Calculated properties

Ta2WCN2 (Amm2) / DFT-LDA / theoretical E_gap 0.00 eV
PbSi5C6 (P3m1) / HSE06@PBE / theoretical E_gap 0.86 eV
Ba3HfSn2O9 (P4/mmm) / PBE0 / theoretical E_gap 3.38 eV
BiSbSe3, two-dimensional crystal / PBE0@PBE / theoretical E_gap 1.72 eV
InGa2AlSb4 (Pmm2), -0.75% biaxial strain in the (100) plane / r2SCAN meta-GGA / theoretical E_gap 0.62 eV
Ge2InSbTe5 (Cm), biaxially strained by +3% in the (100) plane / HSE06@PBE (remark: doubtful: the k-points may have missed a band edge, or a crossing of bands) / theoretical E_gap 0.70 eV
LuIn3 (Pm-3m), in the LaIn3 lattice / SCAN / theoretical E_gap 0.00 eV; vs experiment: unstrained LuIn3 (Pm-3m): band gap = 0 eV (a metal, no gap)
α-Si3N4 (P31c) / HSE06@PBE / theoretical E_gap 6.13 eV; vs experiment: optical gap = 5.6 eV (powder, diffuse reflectance edge)
SnGeO2 (P4/nmm), uniaxial [110] strain of +3% / PBE0@PBE / theoretical E_gap 2.35 eV
K2AuTlI6 (P4/mmm) / r2SCAN meta-GGA / theoretical E_gap 0.00 eV
lead zirconate titanate 50/50 (P4mm), biaxially strained by -1.2% in the (001) plane / r2SCAN+rVV10 / theoretical E_gap 2.06 eV
Li2ZrWO6 (P4/m) / PBE+U / theoretical E_gap 2.18 eV